* Heusler YAu2In (space group Fm-3m, #225): r2SCAN elastic shear modulus 23 GPa, tensile modulus 63 GPa
* perovskite RbMnF3 (space group Pm-3m, #221): HSE06 calculated band gap Eg 5.48 eV
* BaAcScHfO6 (space group P1, #1): r2SCAN formation energy with respect to competing phases 18 meV/atom
* K2AgVS4 (space group Fddd, #70): PBE cell volume per atom 27.4 Å³/atom [measured: volume = 26.18 Å³/atom (diffraction)]
* AgCuCoF6 (space group Pc, #7): r²SCAN+U maximum local moment m_max 3.03 μB, volume magnetization μ0M 0.00 T, min(E_non-FM) − EFM -72 meV per magnetic atom
* Li7MgN3 (space group R-3m, #166): r2SCAN E_f -0.52 eV/atom
* GaTeCl (space group Pnnm): r²SCAN+rVV10 density 4.49 g cm⁻³, formation energy with respect to competing phases -53 meV/atom, cohesive energy (E_coh) 3.16 eV/atom [measured: GaTeCl (phase not stated): density = 4.17 g/cm³]
* Ba3Ti2O6(O2) (space group P1, #1): r2SCAN density 5.54 g cm⁻³, formation energy with respect to competing phases 44 meV/atom, cohesive energy (E_coh) 6.00 eV/atom
* ZrVSb (space group I4/mmm, #139): r2SCAN E_f -0.54 eV/atom
* CuAu7 (space group I4/mmm): r2SCAN total magnetic moment per atom 0.00 Bohr magnetons per atom
* SrPa2O6 (space group Pnma, #62): r2SCAN cell volume per atom 16.3 Å³/atom
* MAX-phase Ti3AuC2: r2SCAN elastic shear modulus 93 GPa, tensile modulus 240 GPa
* NpVB4 (space group P6/mmm, #191): r2SCAN E_f -0.70 eV/atom
* Ba3WO6 (space group C2/m, #12): PBE0 cell volume per atom 16.9 Å³/atom
* Ir6Ga2B (space group Fm-3m, #225): PBE density 17.18 g cm⁻³, formation energy with respect to competing phases 59 meV/atom, cohesive energy (E_coh) 6.32 eV/atom, N(EF) 0.67 per eV per atom
* hexagonal La2O3: r²SCAN+rVV10 E_f -3.74 eV/atom [measured: formation enthalpy = -1793 kJ/mol (298 K, combustion calorimetry)]
* CdIrF6 (space group R-3, #148): r2SCAN density 6.22 g cm⁻³, formation energy with respect to competing phases -54 meV/atom, cohesive energy (E_coh) 3.66 eV/atom
* MgTi2H6 (space group P-3m1): PBE elastic shear modulus 51 GPa, tensile modulus 131 GPa
* CuP2 (space group P2_1/c, #14): r2SCAN cell volume per atom 15.9 Å³/atom [measured: volume = 16.14 Å³/atom (diffraction)]
* AgBiTe2 (space group Fd-3m): r²SCAN, harmonic min ω_opt(Γ) (r2SCAN, < 0 if imaginary) 27 cm-1, highest q = 0 phonon frequency from the analytic part of the r2SCAN dynamical matrix 119 cm-1, r2SCAN frequency of the softest cell-doubling mode (imaginary shown as negative) -25 cm-1, largest imaginary phonon frequency (r2SCAN, given as negative, 0 if none) -25 cm-1, highest phonon frequency calculated with r2SCAN 131 cm-1
* chalcopyrite CdSiAs2 (space group I-42d): a fit to the RPA's screening (on r²SCAN's bands) range-separation parameter μ 1.21 Å⁻¹
* Al2AsTe (space group R-3m, #166): HSE06 calculated band gap Eg 1.54 eV
* Na2NiTi5O12 (space group Pm, #6): r²SCAN+rVV10 cell volume per atom 12.4 Å³/atom
* Rb2PbCuBr6 (space group C2/c): r²SCAN+rVV10 (remark: the magnetic order is undecided) maximum local moment m_max 0.50 μB, volume magnetization μ0M 0.00 T, min(E_non-FM) − EFM -1 meV per magnetic atom
* CuCoP2O7 (space group P1, #1): r²SCAN+U density 4.08 g cm⁻³
* Cs4Ni3F10 (space group Cmce, #64): r²SCAN+U density 4.89 g cm⁻³, formation energy with respect to competing phases -4 meV/atom
* Rb6SnI10 (space group P-31c): HSE06, on r²SCAN+rVV10's cells HSE06 band gap volume deformation potential 2.47 eV, HSE06 gap pressure coefficient ∂Eg/∂p -174.9 meV per GPa
* MnFeSe2 (space group P-4m2, #115): r2SCAN cell volume per atom 23.6 Å³/atom
* Na2ZnS2 (space group P42/mcm): HSE06 total magnetic moment per atom 0.00 Bohr magnetons per atom
* Cs2RbCrO4 (space group Pmmn): r²SCAN+U cell volume per atom 22.5 Å³/atom
* WIr5P (space group P4/mmm): r2SCAN calculated band gap Eg 0.00 eV
* Li2PtI6 (space group R-3, #148): optB86b-vdW E_f -0.65 eV/atom